First-principles data

(010) MgHg₂Te₃ surface in Cc, slab thickness = 20.6 Å by DFT (PBEsol) => computed direct band gap 0.661 eV
(010) Ag₂SiTe₃ surface in Cmc2₁, slab thickness = 7.6 Å by HSE12s => computed direct band gap 1.820 eV
(010) LuSeO₃F surface in P2₁/m, slab thickness = 3.4 Å by HSE06 hybrid DFT => computed direct band gap 5.714 eV
(010) MgHgZnTe₃ surface in Cm, slab thickness = 4.5 Å by HSEsol => computed direct band gap 2.799 eV
(001) Na₃Ca₂BiO₆ surface in Fddd, slab thickness = 5.0 Å by r2SCAN meta-GGA => computed direct band gap 1.921 eV
(100) InAl₂P₂Sb surface in I4̄m2, slab thickness = 6.2 Å by r2SCAN meta-GGA => computed direct band gap 0.709 eV
HfSn2S2Se4 in C2/m by r2SCAN meta-GGA => computed direct band gap 1.076 eV
(112̄0) InGa₄PSb₄ surface in R3m, slab thickness = 8.6 Å by r2SCAN meta-GGA => computed direct band gap 1.185 eV
(010) Ga₂AlNAs₂ surface in Cm, slab thickness = 3.7 Å by mBEEF => computed direct band gap 2.742 eV
(110) Ba₂MgBi₂ surface in Cmc2₁, slab thickness = 4.8 Å by HSE06 hybrid DFT => computed direct band gap 1.394 eV
(112̄0) RbBrF₆ surface in R3̄m, slab thickness = 7.8 Å by TASK => computed direct band gap 4.868 eV
H₃OBr in R3m by HSEsol => computed direct band gap 5.599 eV, reciprocal of the direction-averaged inverse hole effective mass 1.440 m₀
(110) Ag₂ClBr surface in I4̄2d, slab thickness = 8.5 Å by HSEsol => computed direct band gap 2.821 eV
(110) AlN surface in P4₂/mnm, slab thickness = 5.6 Å by HSE06 hybrid DFT => computed direct band gap 3.203 eV; vs experiment: AlN (F-43m): smallest direct gap 5.93 eV (film, spectroscopic ellipsometry)
(100) Cu₂GeSSe₂ surface in Cmc2₁, slab thickness = 17.3 Å by DFT (PBEsol) => computed direct band gap 0.304 eV
(110) CsNa₂Bi surface in Fm3̄m, slab thickness = 5.7 Å by GW (G₀W₀@PBEsol) => computed direct band gap 0.687 eV
(001) Na₂AgCl₃ surface in I4/mmm, slab thickness = 8.3 Å by HSE06 hybrid DFT => computed direct band gap 5.006 eV
(100) Cd₂Zn₃S₃Se₂ surface in Imm2, slab thickness = 6.0 Å by DFT (PBEsol) => computed direct band gap 1.717 eV
YScIn2N4 in P4mm, (110) surface, 4.7 Å film by r2SCAN meta-GGA => computed direct band gap 0.945 eV
RaF2 in Fm-3m, (110) surface, 11.2 Å film by HSE06 hybrid DFT => computed direct band gap 6.863 eV
Na₂ThAs₂ in P3̄m1 by r2SCAN-L => computed direct band gap 1.787 eV
(001) beta-CsBiS₂ surface, slab thickness = 3.6 Å by HSE06 hybrid DFT => computed direct band gap 2.948 eV; vs experiment: bulk CsBiS2 (β, CsSbS2 type, P21/c): band gap 1.43 eV
Sc₄S₅Se in C2/m by rev-vdW-DF2 (remark: doubtful: the gap is so narrow that the bands may be crossed or inverted) => computed direct band gap 0.103 eV
CsHg2GaSe4, (001) film, about 9 Å thick (on the ordered crystal's own axes), with Cd for the outermost Hg by HISS => computed direct band gap 3.008 eV
(100) SrGeV₂O₈ surface in C2/m, slab thickness = 12.6 Å by HSE06 hybrid DFT => computed direct band gap 2.593 eV
MgGeO₃, (110) surface slab, ~8 Å thick by HISS => computed direct band gap 4.604 eV
(100) Cd₃Zn₂S₅ surface in C2, slab thickness = 17.9 Å by r2SCAN+D4 => computed direct band gap 1.411 eV
BiAlO₃, (001) surface slab, around 10 Å in thickness, indices relative to the ordered structure's axes, outermost Bi exchanged for Y by HSE06 hybrid DFT => computed direct band gap 4.338 eV
Sc2InAl2N5 in Imm2 by HSE06 hybrid DFT => computed direct band gap 2.675 eV
InGa₂TeSe₂ in Cm by r2SCAN+D3(BJ)-ATM => computed direct band gap 0.941 eV
InGaAlP3 in Cmc21, (110) surface, 11.6 Å film by HISS => computed direct band gap 2.850 eV
(101̄0) Cs₃Cl₂Br surface in P3̄m1, slab thickness = 8.6 Å by HSE06@PBE => computed direct band gap 4.678 eV